DFT results

The (101) surface plane of Ag3Hg2Sc (space group C2/m) was studied in r2SCAN, where its γ_surf equals 0.9 J/m2.
Within r2SCANh, Pb2Y15In15O48 (space group P1) is found to have a computed SOC-corrected band gap of 2.83 eV, a calculated density of 6.78 g/cc and an E_hull (compound itself excluded from the hull) of 46 meV/atom.
Mg3N4W (space group P-43m) was studied in r2SCAN+rVV10, where its computed lowest direct bandgap equals 3.69 eV.
Within r2SCAN+rVV10, In2MgS4 (space group Pnma) is found to have a cell volume per atom of 22 Å3/atom. Measurements on In2MgS4 (Fd-3m) find a volume of 21.80 Å³/atom (diffraction).
GeNa2O3 (space group Cmc21) was studied in HSE06, where its computed lowest direct bandgap equals 5.14 eV.
O4SbTa (space group Cc) was studied in r2SCAN, where its cell volume per atom equals 14 Å3/atom. Measurements on O4SbTa (Pnna) find a volume of 13.37 Å³/atom (diffraction).
half-Heusler CoNbSb was studied in r2SCAN+rVV10, where its enthalpy of formation equals -0.2 eV atom⁻¹.
BaNa2Pb2Se3Te (space group R3m) was studied in r2SCAN+rVV10, where its cell volume per atom equals 31 Å3/atom.
The (401) surface of La6O8(O2) (space group C2/m) was studied in r2SCAN, where its γ_surf equals 0.7 J/m2.
C3Nd4O4 (space group P2/m) was studied in r2SCAN, where its cell volume per atom equals 17 Å3/atom.
CsS6Sc4 (space group P21/m) was studied in r2SCAN, where its cell volume per atom equals 25 Å3/atom.
Within r2SCAN, the (010) surface plane of Mo2P (space group P21/m) is found to have a γ_surf of 2.3 J/m2.
As2MoNbS4 (space group P21/c) was studied in r2SCAN, where its calculated density equals 4.67 g/cc, its E_hull (compound itself excluded from the hull) equals 36 meV/atom, its cohesion energy equals 4.49 eV atom⁻¹ and its electronic density of states at the Fermi level N(E_F) equals 0.32 per eV per atom.
B4F24H16Si6Ti (space group C2) was studied in r2SCAN+rVV10, where its cell volume per atom equals 12 Å3/atom.
Within r2SCAN+rVV10, FGaO (space group Pnma) is found to have a bulk modulus B of 121 GPa.
Within r2SCAN, the (130) surface plane of Er4Mg3Si2 (space group Cmmm) is found to have a work function Φ of 3.5 eV.
Pd3S8 (space group R-3) was studied in r2SCAN+rVV10, where its modulus of rigidity equals 24 GPa and its E-modulus equals 64 GPa.
orthorhombic CKNS was studied in r2SCAN, where its E_ST (hole) equals 0.30 eV and its ε_STH − ε_VBM equals 0.96 eV.
Within r2SCAN, the (110) surface plane of Mn2RuV5 (space group P4/mmm) is found to have a γ_surf of 2.7 J/m2.
Within r2SCAN, Al6Lu4MgO16 (space group C2/m) is found to have an enthalpy of formation of -3.4 eV atom⁻¹.
F48Mn16Sr7Zn (space group P31m) was studied in r2SCAN, where its calculated density equals 3.74 g/cc, its E_hull (compound itself excluded from the hull) equals 61 meV/atom and its cohesion energy equals 4.71 eV atom⁻¹.
The (11-20) surface plane of Ba3Sn2Te6 (space group R-3c) was studied in r2SCAN, where its γ_surf equals 0.3 J/m2.
Within r2SCAN+rVV10, In5KSe10Tl4 (space group I4/mcm) is found to have a computed band gap of 1.2 eV.
Be2OsV (space group I4/mmm) was studied in r2SCAN, where its enthalpy of formation equals -0.2 eV atom⁻¹.
O(i) in SiTi2 (space group P63/mmc) was studied in r2SCAN, where its binding energy for single-O insertion equals 2.88 eV, its partial atomic volume of a single added O atom equals 8.7 Å^3 and its M_tot(host cell + one O atom) − M_tot(host cell) equals 0.00 μB.
Within r2SCAN+rVV10, ClGaMgS2 (space group P321) is found to have an interlayer sliding barrier of 0.21 meV/Å^2 and a barrier height for layer gliding (at the higher-barrier gap where there are two) of 0.21 meV/Å^2.
AlAu4Pd5 (space group Cmmm) was studied in PBEsol, where its bulk modulus B equals 187 GPa.
Within HSE06, Cd31CmPTe23S8 (space group Cm) is found to have a computed band gap of 1.4 eV.
Within r2SCAN, O6Si2V (space group P-1) is found to have a cell volume per atom of 11 Å3/atom.
CsHfO5V (space group Pna21) was studied in r2SCAN, where its calculated density equals 5.25 g/cc, its E_hull (compound itself excluded from the hull) equals 10 meV/atom and its cohesion energy equals 6.25 eV atom⁻¹.
Within r2SCAN+rVV10, the (010) surface plane of LaNbO4 (space group P2/c) is found to have a valence band maximum below the vacuum level of 7.2 eV.
The (111) surface of TaNi2Ru (space group P4/mmm) was studied in r2SCAN, where its work function Φ equals 5.0 eV.